## dialuminum tritelluride [#146], substitutional Mg impurity at the Al site (Mg_Al) (site 2 of 2), 25% Mg
PBE+D3(BJ) results
unit-cell edge length a: 7.055 angstrom
c-axis lattice parameter: 21.29 angstrom
⟨d⟩ from the doped site to its 4 NNs: 2.834 angstrom
atomic volume change ΔΩ/Ω0: -0.378 %

## Co₂Al₃ [#12], (100) surface plane, 7.4 Å film
DFT (PBE) results
remark: doubtful: the cells may differ in a second way, such as a distortion that only some of them made, so their differences needn't come from the stated change
average DOS within approximately ±0.2 eV of the Fermi level: 0.586 states/eV per atom

## orthorhombic germanium(II) sulfide [#62], isolated sheet, 2 layers
HSE06@PBE results
CBM depth below vacuum: 3.2 eV
measured: GeS (Pnma): electron affinity = 4.11 eV (photoemission ionisation energy minus band gap)

## BTaO4 [I41/amd], (100) surface, 9.3 Å film
HSE06@PBE results
calculated lowest direct bandgap: 5.112 eV